{"formula": "B3 O6 Sb1", "sg": "Cc", "xc": "DFT (r2SCAN)", "shear modulus μ [GPa]": 6, "E [GPa]": 16}
{"formula": "B3 Na2 Si1", "sg": "R-3m", "xc": "DFT (r2SCAN)", "computed VBM–CBM gap [eV]": 1.28}
{"formula": "Cu5 Sb2 Sn4", "sg": "P-3m1", "xc": "r²SCAN+rVV10", "formation energy from the elements [eV per atom]": 0.03}
{"formula": "monoclinic lanthanum tantalate", "xc": "hybrid DFT (HSE06)", "computed smallest direct gap [eV]": 5.48, "computed fundamental gap including spin–orbit effects [eV]": 5.34}
{"formula": "Al2 Bi1 La1 O6", "sg": "Cmc21", "xc": "r²SCAN, without spin-orbit coupling, over all directions", "electron effective mass m* [m0]": 1.18}
{"formula": "K1 O3 Rb1 Sn1", "sg": "C2/c", "xc": "DFT (r2SCAN)", "net spin moment [μB/atom]": 0.00}
{"formula": "copper aluminum disulfide", "sg": "Pna21", "xc": "r²SCAN+rVV10", "average volume per atom [Å³ per atom]": 18.2, "experiment": "CuAlS2 (I-42d): volume 18.57 Å³/atom (diffraction)"}
{"formula": "Cs1 Cu1 Ni1 P2", "sg": "I-4m2", "xc": "DFT (r2SCAN)", "theoretical density [g cm⁻³]": 4.88, "energy relative to the most stable decomposition products [meV atom⁻¹]": 100, "atomisation energy per atom [eV per atom]": 3.58, "electronic density of states at the Fermi level N(EF) [per eV per atom]": 0.59}
{"formula": "ordered CaGa1.75Al0.25O4", "sg": "Pm", "xc": "hybrid DFT (HSE06)", "computed VBM–CBM gap [eV]": 5.28}
{"formula": "Ca2GaSbO6", "sg": "R3", "xc": "hybrid DFT (HSE06)", "computed VBM–CBM gap [eV]": 5.23}
{"formula": "BiSc4IrSb4I30", "sg": "P1", "case": "Mg on Sc's site", "xc": "r²SCAN+rVV10, against HSE06's band edges", "energy of the defect's acceptor level (E_VBM = 0) [eV]": 0.57, "energy separation between the deepest defect level and the nearest band edge [eV]": 0.57, "defect-related photoluminescence (PL) peak energy [eV]": 1.90, "classical barrier for nonradiative carrier capture [eV]": 3.41}
{"formula": "S5 Se1 Ta2 W1", "sg": "Cm", "xc": "r²SCAN+D4", "formation energy from the elements [eV per atom]": -1.05}
{"formula": "Bi24V2O41", "sg": "P222", "xc": "DFT (r2SCAN)", "hydrogenic donor binding energy [meV]": 8.5, "aB* of a hydrogen-like donor [Å]": 16.9, "effective static dielectric constant seen by a point charge": 47.8}
{"formula": "Al3 Pt1 Ta2", "sg": "P63/mmc", "xc": "r²SCAN, from the Fermi surface", "directionally averaged Drude plasma energy [eV]": 3.05}
{"formula": "Ga2SiO5", "sg": "Pnnm", "xc": "DFT (r2SCAN)", "net spin moment [μB/atom]": 0.00}
{"formula": "sodium lanthanum titanate(01-15) surface", "sg": "R32", "xc": "DFT (r2SCAN)", "surface formation energy [J/m^2]": 1.00}